Simulation summary

Task: estimate the r2SCAN+rVV10 result for WSi₂P₄ (R3m, #160).
Answer: calculated Kane energy of the transition across the least direct gap 2.03 eV

Q: What does GGA-PBEsol give for Li₂TbTl (Fm3̄m, #225) (temperature: 300, doping: 20) (remark: 4f levels left out)?
A: The calculated band gap with spin-orbit coupling, negative for an overlap is -0.27 eV.

Q: What does GGA-PBE give for CaZn₂Si₂ (I4/mmm, #139)?
A: The density is 4.12 g/cm³, the energy above competing phases is 11 meV/atom, the cohesive energy is 2.94 eV/atom and the states at Fermi level is 0.19 per eV per atom.

Q: What does r²SCAN give for TiB₁₂ (Fm3̄m, #225)?
A: The density is 2.98 g/cm³, the energy above competing phases is 159 meV/atom, the cohesive energy is 6.17 eV/atom and the states at Fermi level is 0.13 per eV per atom.

Task: estimate the HSE06 with spin-orbit coupling result for CsGeI₂Br (Cm, #8).
Answer: Rashba coefficient of the valence edge in HSE06 0.24 eV Å, overall share of the conduction edge's spins on one axis in HSE06 90 %, excess of the least direct gap over the band gap with spin-orbit coupling in HSE06 0.00 eV, overall share of the valence edge's spins on one axis in HSE06 58 % and valley splitting of the valence edge in HSE06 0.000 meV

Q: What does r2SCAN+rVV10 give for CsReO4 (Pnma)?
A: The density is 5.48 g/cm³, the energy above competing phases is -196 meV/atom and the cohesive energy is 5.43 eV/atom.
Measurements on CsReO4 (Pnma) find a density of 4.99 g/cm³ (orthorhombic H0_4).

Task: estimate the r²SCAN result for Cs₂MgF₄ (I4/mmm, #139).
Answer: electronic permittivity 2.32, lowest optical vibration at Γ 66 cm⁻¹ and highest vibration at Γ, with the longitudinal shift 529 cm⁻¹

Task: estimate the r²SCAN result for zinc metavanadate (ZnV₂O₆) (R3, #146).
Answer: calculated band gap 2.42 eV
In the lab, ZnV2O6 (C2/m) shows a band gap of 2.09 eV (powder, diffuse reflectance).